How well do first-principles methods describe YRu2Zn20 (Fd-3m)?

Band gap
- calculated, r2SCAN meta-GGA: 0.00 eV
- experiment: 0 eV (a metal, no gap)